Task: estimate the r2SCAN result for Ca2Ni2GeSi [P4mm].
Answer: position of the reflectivity dip 660 nm and reflectance R(λ_dip) 45 %

Task: estimate the r2SCAN+rVV10 result for U2H2I3Br [#156].
Answer: electron effective mass 1.20 m_0

Task: estimate the r2SCAN result for Ni2In-type SrF2.
Answer: band gap pressure coefficient 87.2 meV/GPa, calculated slope of E_g versus the natural logarithm of volume -5.79 eV, calculated change in the smallest direct energy gap per unit volumetric strain -5.79 eV and hydrostatic bulk modulus 66.4 GPa
In experiments on SrF2 (Fm-3m), the bulk modulus is 71.4 GPa (at 298 K, by ultrasonic pulse superposition, on a single crystal).

Task: estimate the r2SCAN+U result for NbWO5 [#15].
Answer: hole effective mass along the b axis 2.0 m_0 and m_h* (3° from c) 14 m_0

Q: What does r2SCAN give for Rh2VAl [#123]?
A: The ⟨V_Bader⟩(Rh) is 19.4 Å3, the ⟨V_Bader⟩(V) is 9.9 Å3 and the ⟨V_Bader⟩(Al) is 5.0 Å3.

Q: What does r2SCAN give for IrPt2Zn8 [#71]?
A: The unscreened Drude plasma frequency ħω_p is 5.45 eV, the unscreened plasma energy (minimum over polarisation directions) is 3.82 eV, the lowest plasmon energy ħω_pl is 14.03 eV, the plasmonic FOM (−Re ε/Im ε) at 633 nm is 0.21, the total solar absorptance of an opaque surface is 38 % and the daylight transmittance of a 10 nm film is 27 %.

Q: What does r2SCAN give for SrNpTaO6 [P-31c]?
A: The density-of-states mass of conduction electrons is 12 m_0, the effective density of states in the conduction band at 300 K is 1e+21 cm^-3, the separation between the lowest conduction band and the next one of the same spin is 0.00 eV, the separation between the spin-up and spin-down conduction band minima is 0.55 eV, the effective mass of a hole (m*_h) is 40 m_0 and the hole density-of-states effective mass is 11 m_0.

Q: What does r2SCAN+rVV10 give for Y5Fe2Te2 [#63] (remark: metallic, and in good metals electrons carry most of the heat)?
A: The B/G is 1.67, the longitudinal acoustic velocity is 4.36 km/s, the transverse acoustic velocity is 2.52 km/s, the average sound velocity is 2.79 km/s, the Debye temperature is 283 K and the minimum lattice thermal conductivity κ_min is 0.61 W m-1 K-1.

Task: estimate the r2SCAN+rVV10 result for WS8Cl6 [#2].
Answer: E_hull 0.0 meV atom⁻¹, E_coh per atom 3.25 eV atom⁻¹, crystal density 2.88 g/cc and ΔE_f with SOC -0.522 eV atom⁻¹

Q: What does r2SCAN+rVV10 give for LaCu2Sb2O4Se2 [#139]?
A: The Re ε_r at 633 nm wavelength is 6.1 and the imaginary part of the dielectric function at 633 nm is 4.1.

Task: estimate the r2SCAN result for ordered Hf0.5Ti0.5B2 [#191].
Answer: unscreened Drude plasma frequency ħω_p 4.13 eV, unscreened plasma energy (minimum over polarisation directions) 3.73 eV, lowest plasmon energy ħω_pl 22.78 eV, total solar absorptance of an opaque surface 43 %, daylight transmittance of a 10 nm film 21 % and energy width ΔE of the hyperbolic window 0.00 eV

Task: estimate the r2SCAN+rVV10 result for Rb2HfTeS2 [Cmcm].
Answer: electron effective mass 0.70 m_0